| Formula | Symmetry | System | Theory | Result | experiment |
|---|---|---|---|---|---|
| TaW2N3 | P-6m2 | +1% uniaxial strain along [0001] | GGA-PBEsol | cell volume per atom 10.3 A^3/atom | - |
| rock-salt ZrN | Fm-3m | - | GGA-PBE | C44 120.3 GPa; Poisson's ratio (Voigt–Reuss–Hill average) 0.248; longitudinal sound speed in the polycrystalline material 7.955 km s⁻¹; polycrystalline transverse sound velocity 4.607 km s⁻¹; Debye temperature Θ_D from the average sound velocity 660.6 K | C44 138 GPa (295 K, neutron scattering), Poisson's ratio 0.25, Debye temperature 515 K (calorimetric) |
| Sc₂GaAlO₆ | R3 | - | GGA-PBEsol | formation energy -3.06 eV per atom | - |
| Al₂PAs | P4̄m2 | +1.5% shear strain between [001] and [110] | GFN1-xTB (tight binding) | strain energy per atom 0.642 meV/atom; shearing stress 0.639 GPa | - |